Simulation summary

* ZrTe₂ [C2/m, #12]: MACE-MPA-0 (machine-learned potential) atomic volume 32.9 A^3/atom
* zircon-type ScPO4 [I41/amd]: MACE-MPA-0 (machine-learned potential) atomic volume 10.9 A^3/atom; vs experiment: volume = 10.43 Å³/atom (diffraction)
* HfNb2Zr3C3N3 [P31m]: PET-OMAD-S (machine-learned potential) atomic volume 11.6 A^3/atom
* CoIrGeSi [P2₁, #4]: GGA-PBEsol atomic volume 12.6 A^3/atom
* Zn6Te4SSe [P-4m2]: Stillinger-Weber (force field) atomic volume 26.0 A^3/atom
* PdCo₃Ge₄ [C2/m, #12]: MACE-MPA-0 (machine-learned potential) atomic volume 13.9 A^3/atom
* NiPd3Pt2Si3 [Amm2]: GGA-PBE atomic volume 14.1 A^3/atom
* ordered MoS₀.₇₅Se₁.₂₅ [Pm, #6]: LDA atomic volume 18.9 A^3/atom